| Crystal | Space group | experiment | Functional | Remark | Cell volume per atom [Å3/atom] |
|---|---|---|---|---|---|
| cesium thiocyanate (CsSCN) | Pnma, No. 62 | volume 26.31 Å³/atom (diffraction) | MS2 | - | 27 |
| chromia (Cr₂O₃) | R3̄c, No. 167 | volume 9.64 Å³/atom (diffraction) | PBE0 | - | 10 |
| beryllonite (sodium beryllium phosphate) | - | volume 10.74 Å³/atom (diffraction) | RPBE | - | 12 |
| CsGdZnTe₃ | Cmcm, No. 63 | volume 35.98 Å³/atom (153 K, diffraction) | r2SCAN | - | 37 |
| platinum diselenide (PtSe₂) | P3̄m1, No. 164 | volume 20.18 Å³/atom (diffraction) | PBE0 | it relaxed far from the starting structure | 26 |
| D03 trimanganese silicide | - | volume 11.67 Å³/atom (diffraction) | HSEsol | - | 14 |
| tetragonal bismuth oxyiodide | - | volume 24.16 Å³/atom (diffraction) | rVV10 | - | 26 |
| chalcopyrite copper gallium diselenide | - | volume 21.76 Å³/atom (293 K, diffraction) | rev-vdW-DF2 | - | 22 |
| silver aluminum telluride (AgAlTe₂) | I4̄2d, No. 122 | volume 29.31 Å³/atom (diffraction) | revPBE | - | 32 |
| AlB2-type vanadium diboride | P6/mmm, No. 191 | volume 7.82 Å³/atom (diffraction) | vdW-DF2 | - | 8 |
| half-Heusler HfCoSb | F4̄3m, No. 216 | - | r2SCANh | - | 18 |
| MoF5 | C2/m | volume 14.65 Å³/atom (diffraction) | r2SCANh | - | 15 |
| monoclinic lanthanum phosphate | - | volume 12.74 Å³/atom (diffraction) | HSE06 | - | 13 |
| CrB-type PrNi | - | volume 22.06 Å³/atom (diffraction) | revPBE | - | 23 |
| Hg₃AsS₄Cl | P6₃mc, No. 186 | - | PBE0 | - | 26 |
| Na₂Ti₂Sb₂O | I4/mmm, No. 139 | volume 20.40 Å³/atom (diffraction) | AM05 | - | 20 |
| scheelite-type potassium periodate | - | volume 17.49 Å³/atom (diffraction) | LDA | - | 16 |
| Laves phase CsBi2 | Fd-3m | - | r2SCAN0 | - | 39 |
| manganese phosphorus trisulfide (MnPS₃) | C2/m, No. 12 | - | AM05 | it relaxed far from the starting structure | 31 |
| wurtzite indium nitride | P6₃mc, No. 186 | volume 15.39 Å³/atom (diffraction) | PET-OMat (a learned potential that was trained on PBE), at its own relaxed structure and not DFT's | - | 16 |
| tetragonal dimanganese antimonide | P4/nmm, No. 129 | volume 18.17 Å³/atom (diffraction) | B3LYP | - | 21 |
| vacancy-ordered double perovskite Cs2TeBr6 | Fm-3m | volume 35.71 Å³/atom (diffraction) | PBE | - | 40 |
| γ'-MoC | P63/mmc | - | B3LYP | - | 11 |
| In(OH)3 | R-3 | - | AM05 | - | 9 |
| chromium(II) sulfide (CrS) | C2/c, No. 15 | CrS (P63/mmc): volume 14.81 Å³/atom (diffraction) | PBEsol | - | 13 |
| YGa | Cmcm, No. 63 | volume 23.79 Å³/atom (diffraction) | r2SCANh | - | 24 |
| monoclinic magnesium tungstate | - | volume 10.98 Å³/atom (diffraction) | PBE+U | - | 11 |
| Heusler Ni₂TiGa | Fm3̄m, No. 225 | volume 12.71 Å³/atom (diffraction) | r2SCAN | - | 12 |
| wurtzite-stannite Cu₂MgSiS₄ | - | volume 18.83 Å³/atom (293 K, diffraction) | optB86b-vdW | - | 19 |
| AlB2-type manganese diboride | P6/mmm, No. 191 | volume 7.92 Å³/atom (diffraction) | vdW-DF-cx | - | 8 |
| η-TiNi3 | P63/mmc | volume 11.67 Å³/atom (diffraction) | PBEsol | - | 11 |
| NaCl-type strontium telluride | - | - | LAK | - | 39 |